{"formula": "W2TeO9", "sg": "Cmmm", "xc": "MACE-MPA-0 (machine-learned potential)", "minimum optical phonon frequency ω_min at the Γ point (imaginary modes negative) [cm-1]": -28.98}
{"formula": "cubic HfO2", "sg": "Fm-3m", "xc": "MS2", "calculated min. direct gap [eV]": 3.917, "expt.": "HfO2 (monoclinic, P21/c): smallest direct gap 5.61 eV (powder, 300 K, diffuse reflectance)"}